O$_{18}$Pb$_2$Se$_5$V$_3$ in Pnma; revPBE (remark: it relaxed far from the starting structure; in its own antiferromagnetic order); net magnetization: 0.00 μB/atom
Cs in Im$\bar{3}$m; BLYP; net magnetization: 0.00 μB/atom
CeSn$_3$ in Pm$\bar{3}$m; vdW-DF-cx; net magnetization: 0.15 μB/atom
B$_2$BaCuO$_5$ in C2; BLYP (remark: in its own antiferromagnetic order); net magnetization: 0.00 μB/atom
GdMnO$_3$ in Pnma; HSE06+D3; net magnetization: 0.60 μB/atom
Br$_2$Fe in P$\bar{3}$m1; HSEsol (remark: in its own antiferromagnetic order); net magnetization: 0.00 μB/atom; vs measured: saturation moment per atom 1.416 μB (in a saturating field, 4.2 K, magnetization above the metamagnetic transition at 3.15 T)
cubanite (CuFe$_2$S$_3$); HSEsol (remark: in its own antiferromagnetic order); net magnetization: 0.00 μB/atom
2-MnP$_4$; optB88-vdW; net magnetization: 0.00 μB/atom
PbO-type FeTe; vdW-DF-cx; net magnetization: 1.03 μB/atom
covellite CuS; BEEF-vdW; net magnetization: 0.00 μB/atom
NaS$_2$Yb in R$\bar{3}$m; LDA (remark: in its own antiferromagnetic order); net magnetization: 0.00 μB/atom; vs measured: saturation moment per atom 0.4 μB (in a saturating field, in the basal plane, high-field magnetization)
rock-salt CoO in Fm$\bar{3}$m; PBE+D3 (remark: D3 may have made this false; in its own antiferromagnetic order); net magnetization: 0.00 μB/atom
Ni3V2O8 in Cmce; HSEsol; net magnetization: 0.15 μB/atom
LaV2Al20 in Fd-3m; optB86b-vdW; net magnetization: 0.00 μB/atom
Rh$_3$Th$_7$ in P6$_3$mc; LDA; net magnetization: 0.00 μB/atom
Na$_2$OSb$_2$Ti$_2$ in I4/mmm; SCAN (remark: in its own antiferromagnetic order); net magnetization: 0.00 μB/atom
rock-salt GdN; vdW-DF-cx; net magnetization: 3.50 μB/atom; vs measured: saturation moment per atom 3.5 μB
CsGdZnTe3 in Cmcm; revPBE (remark: in its own antiferromagnetic order); net magnetization: 0.00 μB/atom
C15 Zn$_2$Zr; BEEF-vdW; net magnetization: 0.30 μB/atom; vs measured: saturation moment per atom 0.0567 μB (cubic Laves C15, extrapolated to zero temperature and zero field)
L12 FePt3 in Pm-3m; BEEF-vdW (remark: in its own antiferromagnetic order); net magnetization: 0.00 μB/atom; vs measured: FePt3 (disordered fcc, Fm-3m): saturation moment per atom 1 μB (disordered by cold working, low temperature)
CePt in Cmcm; r2SCAN+D4; net magnetization: 0.53 μB/atom
CdEuGeS$_4$ in Ama2; optB86b-vdW (remark: in its own antiferromagnetic order); net magnetization: 0.00 μB/atom
NaO$_6$Si$_2$V pyroxene; optB86b-vdW; net magnetization: 0.20 μB/atom
A15 SiV$_3$; SCAN; net magnetization: 0.21 μB/atom